Calculated properties

formula, space group, case, method, remark, result, experiment
Hf2S5TeZr, P1, -, PET-OMat-S+D3(BJ) (machine-learned potential), -, excess enthalpy over a mechanical mixture of R3 Hf3S5Te and R3 Zr3S5Te 0.209 meV per atom, -
AgAl2Mn(1 1 0) surface, P4/mmm, 9.8 Å thick film, r²SCAN, -, work function 4.62 eV, -
Pt4NiCuAl9, Cm, "neutral Al vacancy (site 1 of 9), 45-atom cell, from the pure elements", r²SCAN, doubtful, defect formation energy 1.96 eV, -
CaPRh, P2_13, "substitutional carbon on the phosphorus site (C_P), substitution level 1/8", GGA-PBEsol, -, ΔE_sub 2.50 eV, -
S4TaZr, P2/m, "neutral vacant zirconium site (Va_Zr), 24-atom supercell", LDA, -, density of states N(E) averaged over approximately E_F ± 0.4 eV 0.170 states/eV per atom, -
Sb3SeZr5, P6_3/mcm, "neutral vacant antimony site (Va_Sb), 36-atom supercell", r2SCAN+SOC, -, density of states N(E) averaged over approximately E_F ± 0.4 eV 0.579 states/eV per atom, -
strontium orthostannate, Cmce, -, WC, -, computed minimum direct band gap 2.748 eV, "optical gap = 4.6 eV (roughly, at an unstated temperature, by optical absorption)"
ScSeCl, -, "neutral Se vacancy in a sheet, 36-atom cell, from the pure elements", r²SCAN, -, defect formation energy 4.22 eV, -
BBaCuSe3, C2/m, -, HSE, -, mean atomic volume 25.5 Å^3/atom, -
V3Al, Pm-3n, -, N12, -, density of states N(E) averaged over approximately E_F ± 0.4 eV 1.468 states/eV per atom, -
CoCsK2O2, I4/mmm, "neutral cesium interstitial (Cs_i), pure-element reservoirs, 30-atom supercell", GGA-PBEsol, -, defect formation energy 2.95 eV, -
CuLi2O4Rh, P2/m, -, HSE, -, density of states N(E) averaged over approximately E_F ± 0.4 eV 0.127 states/eV per atom; DOS spin polarization near E_F 8.31 %; largest atomic spin magnetic moment 0.596 μB, -
Pt4Ni5, I4/mmm, "(100) surface, 15.6 Å film", HSE, "doubtful: the cells may be in different spin or electronic states, so their differences needn't come from the stated change", density of states N(E) averaged over approximately E_F ± 0.2 eV 0.234 states/eV per atom; DOS spin polarization near E_F -4.56 %; largest atomic spin magnetic moment 1.319 μB, -
CuSSc2(1 1 0) surface, Cmcm, 10.5 Å thick film, HSEsol, doubtful: it includes the strain energy of another functional's geometry, surface energy 1.54 J/m2, -
Ba2PI, R-3m, "(11-20) surface, 9.4 Å film", GGA-PBEsol, -, ionization energy 3.06 eV, -
YFeGe2, R-3m, "(11-20) surface, 4.0 Å film", HSE, not the ground state, work function 3.98 eV, -
Au2CaMg4(0 0 1) surface, P4_2/mnm, 6.7 Å thick film, r2SCAN+SOC, doubtful: it includes the strain energy of another functional's geometry, surface energy 0.96 J/m2, -
BaGaLiP2(0 0 1) surface, C2/m, 8.3 Å thick film, HSE, -, mean nearest-neighbor separation 2.552 angstrom; film thickness t from the outermost nuclear positions 5.671 angstrom; shortest interatomic distance 2.401 angstrom, -
AuGa(1 1 0) surface, Pnma, 6.2 Å thick film, GGA-PBEsol, -, surface energy 0.92 J/m2, -
W4C3, I4/mmm, "N substituting for C (site 2 of 2), 1 in 15", GGA-PBEsol, -, ΔE_sub -0.35 eV, -
CuPd5Sn2, Pbam, -, HSE03, -, density of states N(E) averaged over approximately E_F ± 0.4 eV 0.321 states/eV per atom, -
Sr3Ag2Ga7, C2/m, "neutral Ag-on-Ga antisite (site 1 of 3), 36-atom cell", AM05, -, density of states N(E) averaged over approximately E_F ± 0.4 eV 0.404 states/eV per atom, -
CrB-type YGe, Cmcm, "(110) surface, 7.9 Å film", HSE12s+SOC, doubtful: it includes the strain energy of another functional's geometry, surface energy 1.64 J/m2, -
Fe3IrSi4Sr4, P-4m2, -, GGA-PBEsol, -, density of states N(E) averaged over approximately E_F ± 0.4 eV 0.804 states/eV per atom, -